Computed values

r2SCAN+D3(BJ) run on In3GaTeSeS2 [Cm] finished: cell volume per atom = 28.7 Å³/atom
r2SCAN+rVV10 run on WMoSe₂Te₂ [P3m1] finished: cell volume per atom = 23.0 Å³/atom
PET-OMAD-S (machine-learned potential) run on Li2HfZn2In [I4/mmm] finished: cell volume per atom = 16.3 Å³/atom
r2SCAN+D3(BJ) run on potassium nitrate-III finished: cell volume per atom = 14.4 Å³/atom [expt.: volume 15.92 Å³/atom (diffraction)]
WC run on AgGaGeSe4 [I-4] finished: cell volume per atom = 24.4 Å³/atom
DFT (r2SCAN) run on TiPt2 [I4/mmm] finished: cell volume per atom = 15.6 Å³/atom
PBEsol+D3(BJ) run on Ga2GeSe [I-42d], at 6 GPa finished: cell volume per atom = 21.2 Å³/atom
MS1 run on TaSb₂N₃ [P4/mmm] finished: cell volume per atom = 14.3 Å³/atom